{"compound": "AlBaSiH", "space_group": "P3m1, no. 156", "method": "PBEsol+D3(BJ)", "cell volume per atom [Å³/atom]": 19.6}
{"compound": "ZnPbBaO3", "space_group": "Imm2, no. 44", "system": "pressure: 2.5 GPa", "method": "PET-MAD-S 1.6 (machine-learned potential)", "cell volume per atom [Å³/atom]": 16.1}
{"compound": "Pb2InAg", "space_group": "P-6m2, no. 187", "method": "DFT (LDA)", "cell volume per atom [Å³/atom]": 26.1}
{"compound": "ScMn2BiO6", "space_group": "R3, no. 146", "system": "biaxial ε∥ = -1.6%, (0001) plane", "method": "MACE-MPA-0 (machine-learned potential)", "cell volume per atom [Å³/atom]": 12.1}
{"compound": "SnMgO2", "space_group": "P4mm, no. 99", "method": "DFT (LDA)", "cell volume per atom [Å³/atom]": 16.7}
{"compound": "Ga2Al2As3Bi", "space_group": "Pm, no. 6", "system": "-1% strain applied along the [100] axis", "method": "GFN1-xTB (tight binding)", "cell volume per atom [Å³/atom]": 26.3}
{"compound": "GeSc2Se2Te2", "space_group": "I-4m2, no. 119", "method": "revPBE", "cell volume per atom [Å³/atom]": 27.7}
{"compound": "WMoS3Se", "space_group": "P3m1", "system": "-4.5% uniaxial strain along [0001]", "method": "GFN1-xTB (tight binding)", "remark": "doubtful: it relaxed to a cell whose proportions differ from the given one's by over 8%", "cell volume per atom [Å³/atom]": 17.1}
{"compound": "hafnium silicate", "space_group": "Cmmm, no. 65", "method": "DFT-PBEsol", "cell volume per atom [Å³/atom]": 10.2, "experimental value": "HfSiO4 (I41/amd): volume = 10.73 Å³/atom (diffraction)"}
{"compound": "LuTiO3", "space_group": "P3m1, no. 156", "system": "pressure: 5 GPa", "method": "DFT-PBE", "cell volume per atom [Å³/atom]": 11.2}
{"compound": "GaInAs2", "space_group": "Cm, no. 8", "method": "PET-OMat-S+D3(BJ) (machine-learned potential)", "cell volume per atom [Å³/atom]": 25.8}
{"compound": "In2NP", "space_group": "P3m1, no. 156", "system": "-0.8% strain applied along the [1-100] axis", "method": "DFT-PBEsol", "cell volume per atom [Å³/atom]": 20.1}
{"compound": "InGaPSb", "space_group": "R3m, no. 160", "system": "+1.6% strain applied along the [0001] axis", "method": "LAK", "cell volume per atom [Å³/atom]": 29.0}
{"compound": "MnGeO3", "space_group": "R3c", "method": "rigid-ion Morse (force field)", "remark": "doubtful", "cell volume per atom [Å³/atom]": 10.0, "experimental value": "MnGeO3 (Pbca): volume = 12.07 Å³/atom (diffraction)"}
{"compound": "Ta3SbO10", "space_group": "P4mm, no. 99", "system": "pressure: 6 GPa", "method": "PET-MAD-S 1.6 (machine-learned potential)", "cell volume per atom [Å³/atom]": 17.7}
{"compound": "Fe2Co7Ni", "space_group": "P3m1", "method": "MEAM (force field)", "cell volume per atom [Å³/atom]": 11.2}